r²SCAN+rVV10 run on epsilon-MoO3, uniaxial strain ∥ [100]: +1.5% finished: theoretical direct band gap = 3.311 eV; vs expt.: MoO3 (orthorhombic alpha-MoO3, Pnma): smallest direct gap 3.2 eV (nanostructure, diffuse reflectance spectroscopy)